Computed values

Cd4Se3Te [P3m1], +3% uniaxial strain along [0001], other dimensions held; PBEsol (remark: without LO-TO splitting); top zone-centre optical mode 183 1/cm
ZrCo3B2 [P6/mmm], uniaxially strained by +2% along [11-20]; PET-OMAD-S (machine-learned potential) (remark: without LO-TO splitting); top zone-centre optical mode 657 1/cm
ordered Sn0.5Ge0.25Si0.25O2 [Cmmm], uniaxially strained by +2.4% along [001]; HSE06@PBE; calculated direct band gap 3.125 eV
Mn2PCl [Cm], +2.4% biaxial strain in the (001) plane; PBEsol; atomic volume 15.0 A^3/atom
Sr2ZrSnO6 [P4/mcc]; r2SCAN (remark: doubtful: it includes the strain energy of another functional's geometry); energy difference ΔE with respect to the I4/m ordered configuration 7.350 meV per atom
L11 NiCu; PBEsol; atomic volume 10.8 A^3/atom
HfTaB2 [P4/mmm]; r2SCAN; lowest zone-center optical phonon frequency (negative if imaginary) 142.4 1/cm
CdZn5S6 [Cm], under biaxial strain of +0.8% in the (100) plane; PBE; calculated direct band gap 1.744 eV
AgY [Pm-3m]; PBEsol; calculated electronic band gap 0.00 eV [expt.: band gap 0 eV (B2 (CsCl type), a metal, no gap)]
Nb4CN3 [Cmmm]; PBE; formation energy from the elements -0.93 eV/atom
ordered W0.5Mo0.5Se0.25Te1.75 [Pm], under biaxial strain of -2% in the (001) plane; PBE+D3(BJ); unit cell dimension a 6.150 Å; cell length b 3.378 Å; c-axis length 13.80 Å; ρ 8.909 g/cc; ⟨dNN⟩ 2.683 Å; minimum distance from Mo to its nearest neighbors 2.522 Å
BiSb3Te6, two-dimensional crystal, biaxial in-plane strain ε = +3%; PBEsol; ⟨dNN⟩ 3.033 Å; vertical height h between the lowest and highest atoms 7.181 Å; minimum distance from Te to its nearest neighbors 2.961 Å; maximum distance from Te to its first-shell neighbors 3.218 Å
ordered ZnSn0.5Ge0.5O3 [R3]; MACE-MPA-0 (machine-learned potential); second-order elastic constant C44 20.57 GPa; ν_VRH 0.375; aggregate compressional wave velocity VP 5.695 km/s; aggregate shear-wave velocity VS 2.549 km/s; elastic-constant Debye temperature TD 383.4 K
Ti2CdPb [I4/mmm]; PBEsol (remark: doubtful: it includes the strain energy of another functional's geometry); energy difference ΔE with respect to the Pmmm ordered configuration -16.12 meV per atom
zinc-blende gallium antimonide; PBE; unit cell dimension a 6.211 Å; ρ 5.309 g/cc; ⟨dNN⟩ 2.689 Å; minimum distance from Sb to its nearest neighbors 2.689 Å; maximum distance from Sb to its first-shell neighbors 2.689 Å [expt.: a = 6.096 Å (zincblende, 298 K), density 5.613 g/cm³ (300 K)]
ordered Zr0.5Ti0.5Sn [Pmn21], under biaxial strain of -1.5% in the (010) plane; LDA; atomic volume 20.2 A^3/atom
CaCdZnS3 [P3m1], under biaxial strain of -1% in the (0001) plane; PBE; unit cell dimension a 4.103 Å; c-axis length 10.43 Å; ρ 3.430 g/cc; ⟨dNN⟩ 2.480 Å; minimum distance from Cd to its nearest neighbors 2.542 Å; maximum distance from Cd to its first-shell neighbors 2.548 Å
SnSi11 [R3], under biaxial strain of +4.5% in the (0001) plane; LDA; ΔE vs. the undeformed cell 51.42 meV per atom; mean in-plane stress (negative in compression) 8.161 GPa
Mg2Zn4SSe5 [P3m1]; MACE-MPA-0+D3(BJ) (machine-learned potential) (remark: without LO-TO splitting); top zone-centre optical mode 327 1/cm
Ta2ZnPb [Pmmm]; PBE; formation energy from the elements 0.44 eV/atom
FeIn2 [Fmmm], in the unit cell of FeSn2; LDA (VWN); mean density of states in a window of roughly ±0.4 eV centred on EF 0.797 states/eV per atom; maximum spin magnetic moment on a single atom 1.929 μB
Ru2CoSn [Fm-3m]; r2SCAN (remark: doubtful); aggregate compressional wave velocity VP 5.400 km/s; aggregate shear-wave velocity VS 2.666 km/s; elastic-constant Debye temperature TD 363.0 K
Sn2CSe6 [C222]; PBE; atomic volume 36.1 A^3/atom
Ni2FeNbO6 [R3]; PBE+U; atomic volume 10.8 A^3/atom
RuCo2NiSi8 [R3m], +1.5% biaxial strain in the (0001) plane; PBE; unit cell dimension a 3.865 Å; c-axis length 38.20 Å; ρ 5.062 g/cc; ⟨dNN⟩ 2.328 Å; minimum distance from Ru to its nearest neighbors 2.415 Å; maximum distance from Ru to its first-shell neighbors 2.540 Å
Sc3YB2N6 [Cm], under biaxial strain of -3% in the (100) plane; PBEsol (remark: doubtful); harmonic mean of the directional hole effective masses 1.461 m₀
MoZrCN [P4/mmm]; PBEsol; B0 299 GPa
ordered In0.4Al0.6As [R3m], under biaxial strain of +3% in the (0001) plane; PET-OMAD-S+D3(BJ) (machine-learned potential); ΔE vs. the undeformed cell 17.40 meV per atom; mean in-plane stress (negative in compression) 3.685 GPa
ordered Sc0.5In0.5N [R-3m], under biaxial strain of +1% in the (0001) plane; PBE; atomic volume 12.5 A^3/atom
VS2, sheet, +2.4% biaxial strain in its plane; LDA (remark: doubtful); mean density of states in a window of roughly ±0.2 eV centred on EF 0.802 states/eV per atom; maximum spin magnetic moment on a single atom 0.000 μB
Zr5CN4 [C2/m], under biaxial strain of +3% in the (100) plane; r2SCAN; maximum distance from C to its first-shell neighbors 2.336 Å; strain perpendicular to the (100) plane -1.774 %
manganese selenide [R-3m]; PBEsol; atomic volume 18.6 A^3/atom [expt.: MnSe (P63mc): volume 24.70 Å³/atom (diffraction)]